When V6CoIr5 [C2/m, monoclinic] is calculated with r2SCAN, the formation energy from the elements is -0.50 eV per atom.

We ran r2SCAN on Re2C [P6_3/mmc, hexagonal] and found that its shear modulus μ is 282 GPa, its Young's modulus E is 693 GPa, its Poisson's ratio (μ) is 0.23, its mass density is 18.5 g/cc, its inverse volume compressibility is 423 GPa and its universal anisotropic index is 0.09. In the lab, it shows a bulk modulus of 375 GPa (single crystal, single-crystal XRD under compression).